{"formula": "SnGeO4", "sg": "F-43m", "xc": "DFT-PBE", "cell volume per atom [Å3/atom]": 25}
{"formula": "ZrTaN2", "sg": "P-6m2", "xc": "DFT-PBE", "cell volume per atom [Å3/atom]": 11}
{"formula": "HfS3", "sg": "P21/m", "xc": "PBE+D3(BJ)", "cell volume per atom [Å3/atom]": 20}
{"formula": "Ti4MoAl3", "sg": "Cm", "case": "under biaxial strain of -3% in the (100) plane", "xc": "PET-OMAD-S (machine-learned potential)", "cell volume per atom [Å3/atom]": 15}
{"formula": "In8PAs7", "sg": "R3", "case": "-1.5% [1-100] uniaxial strain", "xc": "PET-OMat-S+D3(BJ) (machine-learned potential)", "cell volume per atom [Å3/atom]": 25}
{"formula": "Mg3CdHgSSe4", "sg": "Pm", "case": "under biaxial strain of -1.2% in the (001) plane", "xc": "DFT-PBEsol", "cell volume per atom [Å3/atom]": 26}
{"formula": "KLaSi4", "sg": "Pmmm", "xc": "DFT-PBEsol", "cell volume per atom [Å3/atom]": 24}
{"formula": "TiSe2O6", "sg": "P21/c", "case": "+3% biaxial strain in the (100) plane", "experiment": "unstrained TiSe2O6 (P21/c): volume = 13.75 Å³/atom (diffraction)", "xc": "DFT-PBE", "cell volume per atom [Å3/atom]": 16}